Calculated properties

GLLB-SC gives trigonal HfSSe (P3m1) (under uniaxial strain of +0.75% in the [1-100] direction) a theoretical smallest direct gap of 2.325 eV.
vdW-DF-C09 predicts that rhombohedral ordered AlTe0.5Se0.5 (R3m) has a volume of 28.2 Å³/atom.
rigid-ion Morse (force field) gives hexagonal Li8GeO6 (P63cm) a volume of 9.6 Å³/atom. As measured, it has a volume of 9.37 Å³/atom (diffraction).
DFT (PBEsol) predicts that Hf3TiO8 (P-42m) (on the lattice of Hf3ZrO8) has an electron effective mass of 2.25 m_e.
DFT (PBE) gives tetragonal Ca2HfSnO6 (P4/mmm) a density of 5.761 g/cm³, a mean distance to the nearest neighbour of 2.202 Å, a lattice constant a of 4.096 Å, a lattice constant c of 8.132 Å and a mean distance from the Ca site to its 12 nearest neighbours of 2.889 Å.
B3LYP predicts that monoclinic ordered Si0.5Ge0.5 (P21/m) ((001) plane strained biaxially by -2.4%) has a theoretical band gap of 1.39 eV. Experiment gives Si0.5Ge0.5 (alloy, amorphous) an optical gap of 1.43 eV (film, hydrogenated a-Si,Ge:H, about 50 at.% Ge, magnetron sputtered, Tauc plot).
DFT (r2SCAN) predicts that trigonal ordered Si0.5Sn0.5 (P3m1) has a volume of 27.2 Å³/atom.
DFT (PBE) gives SnSi2C3 (P3m1) (-3% biaxial strain in the (0001) plane) a strain normal to the (0001) plane of 0.718 %.
revPBE predicts that y-yttrium pyrosilicate (under uniaxial strain of -1% in the [100] direction) (remark: doubtful) has a hole mass (harmonic mean over directions) of 4.333 m_e.
SevenNet-l3i5 (machine-learned potential) gives Ba2TiTaO6 (P4/mmm) a volume of 13.7 Å³/atom.
MACE-MPA-0 (machine-learned potential) gives Li2V3NbO8 (R-3m) a volume of 11.4 Å³/atom.
HSEsol predicts that trigonal Ge2Sc2Te5 (P-3m1) (+2.4% biaxial (0001) strain at constant perpendicular cell length) has a theoretical band gap of 1.19 eV.
DFT (PBEsol) predicts that PdPt2Ni (Pmmm) has a magnetic moment of 0.41 μB/atom.
DFT (PBE) gives rhombohedral Cd2Zn3S4Se (R3m) (same cell size and shape as Mg2Zn3S4Se) an electron effective mass of 0.16 m_e.
DFT (PBEsol) predicts that rhombohedral CuIn (R-3m) has a volume of 17.5 Å³/atom.
r2SCAN+D4 predicts that rhombohedral ordered In0.5Ga0.5S (R3m) ((0001) plane strained biaxially by -1%) has a hole mass (harmonic mean over directions) of 0.375 m_e.
DFT (PBE) gives osbornite (titanium nitride) ((110) plane strained biaxially by +0.75%) a theoretical band gap of 0.00 eV. As measured, unstrained TiN (rock-salt (B1), Fm-3m) has a band gap of 0 eV (a metal, no gap).
DFT (r2SCAN) predicts that orthorhombic Ti2CuAl (Cmmm) (under uniaxial strain of +1.2% in the [100] direction) has a volume of 15.1 Å³/atom.
DFT (PBE) predicts that monoclinic Ba2Pd7Hg3O14 (C2/m) has a shortest distance from Hg to its first shell of neighbours of 2.037 Å and a longest distance from Hg to its first shell of neighbours of 2.418 Å.
DFT (r2SCAN) gives SrHfZn2 (P4/mmm) (+2% uniaxial strain along [001]) a density of states within about 0.2 eV of the Fermi level of 0.462 states/eV per atom.
DFT (PBEsol) gives tetragonal ordered Nb0.5Ta0.5W (P4mm) a lowest optical phonon at the zone centre (negative if imaginary) of 120.3 cm⁻¹.
PET-MAD-S 1.6 (machine-learned potential) gives TiWO5 (Cc) (+2.4% biaxial strain in the (100) plane) an energy relative to the unstrained cell of 8.769 meV/atom and a mean in-plane stress, positive in tension of 4.907 GPa.
DFT (PBE) gives a two-dimensional structure of NbPtS2Se2 a density of states within about 0.2 eV of the Fermi level of 0.507 states/eV per atom.
MACE-MPA-0 (machine-learned potential) predicts that monoclinic In3Cu5O4 (C2/m) has a formation energy of -0.51 eV/atom.